With GGA-PBEsol, we obtain for Ti2CuBe3 (space group R-3m) a maximum atomic magnetic moment μ$_{max}$ of 0.72 Bohr magnetons, a net magnetization of 0.36 T, an absolute spin polarisation at the Fermi level of 26 % and an energy gain of the FM state over the most stable alternative spin configuration of 27 meV per magnetic atom. Experimentally, TiBe1.5Cu0.5 (alloy, Fd-3m) has a saturation moment per atom of 0.08 μB (from spontaneous magnetization). With r²SCAN, we obtain for tetragonal Ir$_2$VGa (space group I4/mmm) (remark: the magnetic order is undecided) a maximum atomic magnetic moment μ$_{max}$ of 0.29 Bohr magnetons, a net magnetization of 0.06 T, an absolute spin polarisation at the Fermi level of 60 % and an energy gain of the FM state over the most stable alternative spin configuration of 1 meV per magnetic atom. Calculations on rhombohedral Cr$_3$MoS$_6$ (space group R-3) with r²SCAN yield a maximum atomic magnetic moment μ$_{max}$ of 2.75 Bohr magnetons, a net magnetization of 0.00 T and an energy gain of the FM state over the most stable alternative spin configuration of -32.6 meV per magnetic atom. With r2SCAN+rVV10, we obtain for orthorhombic CaV$_2$O$_5$ (space group Pmmn) a maximum atomic magnetic moment μ$_{max}$ of 0.69 Bohr magnetons, a net magnetization of 0.00 T and an energy gain of the FM state over the most stable alternative spin configuration of -21 meV per magnetic atom. Calculations on tetragonal Sc$_2$Pd (space group I4/mcm) with GGA-PBE yield a maximum atomic magnetic moment μ$_{max}$ of 0.20 Bohr magnetons, a net magnetization of 0.14 T, an absolute spin polarisation at the Fermi level of 48 % and an energy gain of the FM state over the most stable alternative spin configuration of 3 meV per magnetic atom. With r²SCAN, we obtain for monoclinic Ba$_2$CuPdO$_4$ (space group P2$_1$/m) a maximum atomic magnetic moment μ$_{max}$ of 0.48 Bohr magnetons, a net magnetization of 0.00 T and an energy gain of the FM state over the most stable alternative spin configuration of -73 meV per magnetic atom. Calculations on Tl2GaTe3O12 (space group R-3m) with r²SCAN yield a maximum atomic magnetic moment μ$_{max}$ of 0.11 Bohr magnetons, a net magnetization of 0.05 T, an absolute spin polarisation at the Fermi level of 97 % and an energy gain of the FM state over the most stable alternative spin configuration of 8.1 meV per magnetic atom. With r²SCAN, we obtain for Mn5FeIr4 (space group I41md) a maximum atomic magnetic moment μ$_{max}$ of 3.57 Bohr magnetons, a net magnetization of 0.00 T, an absolute spin polarisation at the Fermi level of 0.0 % and an energy gain of the FM state over the most stable alternative spin configuration of -316 meV per magnetic atom. With r2SCAN+rVV10, we obtain for tetragonal titanium(III) oxyfluoride (TiOF) (space group P4/mmm) (remark: the magnetic order is undecided) a maximum atomic magnetic moment μ$_{max}$ of 0.22 Bohr magnetons, a net magnetization of 0.00 T, an absolute spin polarisation at the Fermi level of 0.0 % and an energy gain of the FM state over the most stable alternative spin configuration of -2.5 meV per magnetic atom. With r²SCAN, we obtain for Cs4Rb2Np2O9 (space group R-3m) a maximum atomic magnetic moment μ$_{max}$ of 1.04 Bohr magnetons, a net magnetization of 0.00 T and an energy gain of the FM state over the most stable alternative spin configuration of -15 meV per magnetic atom. Calculations on tetragonal CaMo$_2$O$_4$ (space group I4$_1$/amd) with r2SCAN+U yield a maximum atomic magnetic moment μ$_{max}$ of 1.72 Bohr magnetons, a net magnetization of 0.00 T and an energy gain of the FM state over the most stable alternative spin configuration of -116.2 meV per magnetic atom. With r²SCAN, we obtain for monoclinic LuSc$_3$Mn$_4$Si$_4$ (space group Pm) a maximum atomic magnetic moment μ$_{max}$ of 3.44 Bohr magnetons, a net magnetization of 0.00 T, an absolute spin polarisation at the Fermi level of 0.0 % and an energy gain of the FM state over the most stable alternative spin configuration of -126 meV per magnetic atom. With r²SCAN, we obtain for hexagonal UIrSn (space group P-62m) a maximum atomic magnetic moment μ$_{max}$ of 2.26 Bohr magnetons, a net magnetization of 0.00 T, an absolute spin polarisation at the Fermi level of 0.0 % and an energy gain of the FM state over the most stable alternative spin configuration of -8 meV per magnetic atom. Calculations on tetragonal CaCo$_2$P$_2$ (space group I4/mmm) with r²SCAN yield a maximum atomic magnetic moment μ$_{max}$ of 0.73 Bohr magnetons, a net magnetization of 0.23 T, an absolute spin polarisation at the Fermi level of 21 % and an energy gain of the FM state over the most stable alternative spin configuration of 4 meV per magnetic atom. When CaCo2P2 (I4/mmm) is measured, the ordered moment is 0.32 μB (collapsed tetragonal, powder, for Co, neutron diffraction). With r2SCAN+U, we obtain for triclinic Cs$_6$FeMo$_2$O$_{10}$ (space group P-1) a maximum atomic magnetic moment μ$_{max}$ of 3.11 Bohr magnetons, a net magnetization of 0.00 T and an energy gain of the FM state over the most stable alternative spin configuration of -143 meV per magnetic atom. With r²SCAN, we obtain for Mn2Ag15O3 (space group P-3m1) a maximum atomic magnetic moment μ$_{max}$ of 3.44 Bohr magnetons, a net magnetization of 0.00 T, an absolute spin polarisation at the Fermi level of 0.0 % and an energy gain of the FM state over the most stable alternative spin configuration of -77 meV per magnetic atom. With r²SCAN, we obtain for tetragonal BaTi$_2$OTe$_2$ (space group P4/mmm) a maximum atomic magnetic moment μ$_{max}$ of 0.82 Bohr magnetons, a net magnetization of 0.00 T, an absolute spin polarisation at the Fermi level of 0.0 % and an energy gain of the FM state over the most stable alternative spin configuration of -109 meV per magnetic atom. With r²SCAN, we obtain for orthorhombic RbCr$_2$OS$_2$ (space group Pmma) a maximum atomic magnetic moment μ$_{max}$ of 2.77 Bohr magnetons, a net magnetization of 0.00 T, an absolute spin polarisation at the Fermi level of 0.0 % and an energy gain of the FM state over the most stable alternative spin configuration of -113 meV per magnetic atom. Calculations on monoclinic Sr$_4$ZnCrO$_4$(CO$_3$)$_2$ (space group C2) with r2SCAN+U+rVV10 yield a maximum atomic magnetic moment μ$_{max}$ of 2.90 Bohr magnetons, a net magnetization of 0.00 T and an energy gain of the FM state over the most stable alternative spin configuration of -7 meV per magnetic atom. With r²SCAN, we obtain for monoclinic AgMnTeI (space group Cc) a maximum atomic magnetic moment μ$_{max}$ of 4.35 Bohr magnetons, a net magnetization of 0.00 T and an energy gain of the FM state over the most stable alternative spin configuration of -52 meV per magnetic atom. With r2SCAN+rVV10, we obtain for TlMn3GaO8 (space group R-3m) a maximum atomic magnetic moment μ$_{max}$ of 2.55 Bohr magnetons, a net magnetization of 0.00 T and an energy gain of the FM state over the most stable alternative spin configuration of -1 meV per magnetic atom. Calculations on orthorhombic RbMnCoH$_6$ (space group Imma) with r²SCAN yield a maximum atomic magnetic moment μ$_{max}$ of 3.40 Bohr magnetons, a net magnetization of 0.66 T, an absolute spin polarisation at the Fermi level of 100 % and an energy gain of the FM state over the most stable alternative spin configuration of 27 meV per magnetic atom. Calculations on triclinic K$_2$Fe(SO$_4$)F$_2$ (space group P-1) with r2SCAN+U (remark: the magnetic order is undecided) yield a maximum atomic magnetic moment μ$_{max}$ of 3.43 Bohr magnetons, a net magnetization of 0.29 T and an energy gain of the FM state over the most stable alternative spin configuration of 0.0 meV per magnetic atom. Calculations on tetragonal TiFe$_6$Co$_3$ (space group P4/mmm) with GGA-PBE yield a maximum atomic magnetic moment μ$_{max}$ of 2.68 Bohr magnetons, a net magnetization of 1.87 T, an absolute spin polarisation at the Fermi level of 12 % and an energy gain of the FM state over the most stable alternative spin configuration of 111 meV per magnetic atom.